Simulation summary

Task: estimate the PET-OMat-S (machine-learned potential) result for Co3NiSi8 (#139).
Answer: cell volume per atom 12.8 Å³/atom

Task: estimate the PBE result for zinc monoxide (#216) (remark: doubtful).
Answer: cell volume per atom 12.4 Å³/atom
Experimentally, ZnO (P63mc) has a volume of 11.90 Å³/atom (293 K, diffraction).